DFT results

Formula & Symmetry & Case & experimental value & Functional & Remark & Result \\
\hline
Cu$_{6}$PdPt & Fm$\bar{3}$m & - & - & vdW-DF-cx & - & N(E$_{F}$) 0.374 states/eV per atom \\
MnO2 & P42/mnm & on the lattice of PtO2 & unstrained MnO2 (P42/mnm): ordered moment = 2.34 μB (for Mn) & DFT (LDA) & - & N(E$_{F}$) 0.569 states/eV per atom; spin polarisation near the Fermi level 99.69 %; largest local spin magnetic moment μ$_{spin}$ 2.947 μB \\
Bi$_{4}$Pt & P4/nbm & shear strain of +3.6% between the [110] and [001] directions & - & DFT-PBE & doubtful & N(E$_{F}$) 0.464 states/eV per atom \\
ZnCuO2 & P4/mmm & on the lattice of ZnCdO2 & - & PW91 & - & N(E$_{F}$) 0.455 states/eV per atom; ⟨v$_{F}$⟩ 3.979 10⁵ m/s; largest local spin magnetic moment μ$_{spin}$ 0.000 μB \\